GGA-PBEsol gives wurtzite lithium fluoride (+1% biaxial strain in the (0001) plane) (remark: without LO-TO splitting) a highest optical phonon frequency at Γ of 517 cm^-1. Experimentally, unstrained LiF (Fm-3m) has a highest zone-centre phonon of 305.2 cm⁻¹. HSE06@PBE gives WMoSTe3 [Pmc21] (remark: doubtful: the step to a band edge, which was taken from another method's bands, may not hold here) a calculated minimum direct band gap of 1.268 eV. GGA-PBE predicts that GaAl2BN4 [P3m1, trigonal] has a cell volume per atom of 10 Å3/atom. GGA-PBEsol predicts that niobium indium carbide MAX phase [P6_3/mmc, hexagonal] has a cell volume per atom of 15 Å3/atom. GGA-PBE gives La3Ge2N3O4 [I-4m2, tetragonal] an electron band mass of 0.27 m_e. GGA-PBEsol gives BiAlO3 [R3m, rhombohedral] an electron band mass of 0.31 m_e. GGA-PBE gives GaTaO4 [Cmc21] (+2% biaxial strain in the (010) plane) a cell volume per atom of 13 Å3/atom. PET-OMat-S (machine-learned potential) gives wurtzite gallium arsenide [P6_3mc, hexagonal] a cell volume per atom of 24 Å3/atom. As measured, GaAs (F-43m) has a volume of 22.59 Å³/atom (diffraction).